Compound & Symmetry & Case & observed & Theory & Result \\
\hline
InGa$_2$P$_2$Bi & P3m1 & - & - & LAK & theoretical bandgap 0.0 eV \\
Ag$_2$NiSn & Pmmn & at 5 GPa & - & PBEsol & D(E) averaged from about 0.2 eV below to about 0.2 eV above E$_F$ 0.401 states/eV per atom \\
Ge$_2$HfTiO$_6$ & Pmm2 & - & - & SevenNet-0 (machine-learned potential) & lowest zone-center optical phonon frequency (negative if imaginary) -175.3 cm⁻¹ \\
MnSnCl$_6$ & R3 & +1% biaxial strain in the (0001) plane & - & BLYP & highest spin moment of any atom 4.319 Bohr magnetons \\
As$_2$Se$_3$ & - & free-standing 2D crystal, -1.2% uniaxial strain in its plane, at right angles to a shortest lattice vector & - & PBE & conduction band minimum below the vacuum level 4.5 eV \\
Na$_2$AgI$_3$ & P$\bar{3}$m1 & +0.8% biaxial strain in the (0001) plane & - & PBEsol & theoretical direct band gap 2.355 eV \\
BN & P$\bar{6}$m2 & at 4 GPa & BN (F-43m) at ambient pressure: volume 5.91 Å³/atom (diffraction) & vdW-DF-cx & volume per atom 8 Å³/atom \\
CdLaPd & P$\bar{6}$2m & - & - & r²SCAN & D(E) averaged from about 0.2 eV below to about 0.2 eV above E$_F$ 0.644 states/eV per atom \\